First-principles data

hcp Co by DFT (LDA) -> volume 10 Å³ per atom [observed: volume 11.07 Å³/atom (diffraction)]
hexagonal GeSb4Te7 in P-3m1, -0.5% uniaxial strain along [0001] by rev-vdW-DF2 -> lattice constant a 4.315 Å, lattice constant c 23.50 Å, density 6.364 g/cm³, mean distance to the nearest neighbour 3.033 Å, shortest distance from Sb to its first shell of neighbours 3.025 Å, longest distance from Sb to its first shell of neighbours 3.193 Å [observed: unstrained GeSb4Te7 (hexagonal, P-3m1): a = 4.21, c = 23.65 Å; unstrained GeSb4Te7 (trigonal, P-3m1): density 6.503 g/cm³ (calculated from lattice parameters)]
SnGe2SiO8 in C2/m, no. 12, +1% biaxial strain in the (001) plane by MS2 -> mean electron effective mass 0.24 electron masses
Al8P2As3Sb3 in P3m1, no. 156, +2.4% uniaxial strain along [0001], other dimensions held by HSE06@PBE -> computed band gap 0.9 eV
Ti3Nb3Al2C4 in P-3m1, +3% biaxial strain in the (0001) plane by DFT-PBEsol -> density of states within about 0.4 eV of the Fermi level 0.319 states/eV per atom, energy relative to the unstrained cell 23.43 meV/atom, mean in-plane stress, positive in tension 9.592 GPa
Li2V3SeO8 in R-3m, no. 166 by DFT-r2SCAN -> net magnetic moment 0.4 μB per atom
delafossite PdCoO2 in R-3m, no. 166, +1.2% uniaxial strain along [11-20] by DFT-PBE -> lattice constant a 2.861 Å, lattice constant c 17.81 Å, density 7.724 g/cm³, mean distance to the nearest neighbour 1.934 Å, shortest distance from Pd to its first shell of neighbours 2.011 Å, longest distance from Pd to its first shell of neighbours 2.011 Å [observed: unstrained PdCoO2 (delafossite, R-3m): a = 2.83, c = 17.743 Å]
Li5AgCl6 in P-3m1, no. 164 by PET-MAD-S 1.6 (machine-learned potential) -> elastic constant C44 18.54 GPa, Poisson's ratio (Hill average) 0.269, longitudinal speed of sound in a polycrystal 4.728 km/s, transverse speed of sound in a polycrystal 2.658 km/s, elastic Debye temperature 338.4 K